First-principles data

## MnWB2 [Amm2]
PBEsol results
energy of formation: -0.5 eV per atom

## palladium [I4/mmm]
r2SCAN results
remark: doubtful: the cell is unstable against strain in DFT
elastic constant C11: 165.3 GPa
elastic constant C12: 200.3 GPa
elastic constant C13: 176.2 GPa
elastic constant C33: 202.7 GPa
elastic constant C44: 82.66 GPa

## Sn2SSe [P21/c]
rev-vdW-DF2 results
volume: 26 Å³ per atom

## TiCr3O6 [R3]
LDA results
remark: doubtful: it includes the strain energy of another functional's geometry
energy of formation: -2.5 eV per atom

## germanium monoselenide, two-dimensional crystal
optB88-vdW results
remark: doubtful: it relaxed to a cell whose proportions differ from the given one's by over 8%; without LO-TO splitting
top optical phonon: 221 cm⁻¹

## Sb2Te3 [R-3m], +3% uniaxial strain along [11-20]
PBE+D3(BJ) results
lowest optical phonon at the zone centre (negative if imaginary): 51.98 cm⁻¹

## Pb2MgFeO4 [Pmmm]
r2SCAN results
calculated band gap: 0.0 eV

## Hg2Cd2O3Se [P4/mmm]
MACE-MPA-0 (machine-learned potential) results
lowest optical phonon at the zone centre (negative if imaginary): -132.0 cm⁻¹

## GaAl2AsSb2 [P3m1], (0001)-plane biaxial strain: -1.5%
PBE results
lattice constant a: 4.224 Å
lattice constant c: 10.57 Å
density: 4.495 g/cm³
mean distance to the nearest neighbour: 2.570 Å
shortest distance from As to its first shell of neighbours: 2.492 Å
longest distance from As to its first shell of neighbours: 2.552 Å

## ordered WSe1.5S0.5, two-dimensional crystal, in-plane strain: +1.2%, biaxial
r2SCAN results
remark: doubtful
ionization potential: 5.4 eV

## CSi7 [P-4m2]
GFN1-xTB (tight binding) results
shear modulus (Hill average): 52.79 GPa
Young's modulus (Hill average): 135.9 GPa
elastic constant C11: 187.9 GPa
elastic constant C12: 57.25 GPa
elastic constant C13: 78.48 GPa
elastic constant C33: 153.6 GPa

## LiC [Immm], (010)-plane biaxial strain: +3%
PBEsol results
hole mass (harmonic mean over directions): 1.758 m_e
energy relative to the unstrained cell: 5.251 meV/atom
mean in-plane stress, positive in tension: 2.569 GPa

## Ta2CSi [R-3m]
PBEsol results
lattice constant a: 3.111 Å
lattice constant c: 19.81 Å
density: 12.06 g/cm³
mean distance to the nearest neighbour: 2.311 Å

## Ta2O5 [I4/mmm]
PBEsol results
volume: 19 Å³ per atom
lab value: Ta2O5 (Pmmm): volume 12.73 Å³/atom (diffraction)

## CaZrPd4Bi2 [R-3m], +1.5% biaxial strain in the (0001) plane
LDA results
density of states within about 0.2 eV of the Fermi level: 0.270 states/eV per atom

## RuPdNi2Ge4 [Pm]
PBEsol results
volume: 14 Å³ per atom

## strontium titanium oxide [Amm2]
GW (G0W0 from PBE) results
calculated smallest direct gap: 3.809 eV
lab value: SrTiO3 (cubic perovskite): smallest direct gap 3.75 eV (298 K, Gamma-Gamma)

## 4H-SiC [P63mc], +0.8% uniaxial strain along [1-100]
PBEsol results
calculated band gap: 2.1 eV
lab value: unstrained SiC (4H, P63mc): band gap 3.27 eV (indirect)

## ordered HfSnTe0.5S1.5Se2, two-dimensional crystal, in-plane strain: +1%, biaxial
PBEsol results
work function: 6.0 eV

## MnCoNi6 [P4/mmm]
PBEsol results
lattice constant a: 3.486 Å
lattice constant c: 7.003 Å
density: 9.095 g/cm³
mean distance to the nearest neighbour: 2.448 Å

## Cd6HgTe7 [R3m]
PET-OMAD-S (machine-learned potential) results
energy of formation: -0.3 eV per atom

## ordered SnS0.6Te0.4 [I4/mmm]
LDA results
energy of formation: -0.4 eV per atom

## BaPbTi2O6 [Pmm2], biaxially strained by +1.6% in the (010) plane, cell otherwise fixed
PBE results
remark: doubtful: it relaxed to a cell whose proportions differ from the given one's by over 8%
mean electron mass: 0.90 electron masses

## SrPbTi2O6 [Pmm2], -1.5% biaxial strain in the (010) plane
PBE results
remark: doubtful
hole mass (harmonic mean over directions): 0.835 m_e

## 4H-germanium, (0001)-plane biaxial strain: -4.5%
PBE results
strain normal to the (0001) plane: 1.738 %

## caesium bismuthide [Fm-3m]
HSE06@PBE results
calculated smallest direct gap: 1.458 eV

## Ni2InSb [Pmn21], +5.4% shear strain between [001] and [010]
PBEsol results
mean distance to the nearest neighbour: 2.557 Å
shortest distance from In to its first shell of neighbours: 2.603 Å
longest distance from In to its first shell of neighbours: 2.916 Å

## GeZr4O10 [I4/mmm], at a pressure of 4 GPa
PBEsol results
volume: 10 Å³ per atom

## LiBiHf2O6 [I-42m]
PBEsol results
lattice constant a: 5.596 Å
lattice constant c: 8.178 Å
density: 8.676 g/cm³
mean distance to the nearest neighbour: 2.139 Å
shortest distance from Bi to its first shell of neighbours: 2.398 Å
longest distance from Bi to its first shell of neighbours: 2.398 Å

## ordered ZnS0.5Se0.5 [P-4m2]
HSE06@PBE results
calculated smallest direct gap: 2.680 eV

## Ge2Si [Fm-3m]
LDA results
lowest optical phonon at the zone centre (negative if imaginary): 138.7 cm⁻¹

## MnFePtNi [Pmmm]
PBE results
net moment: 1.8 μB per atom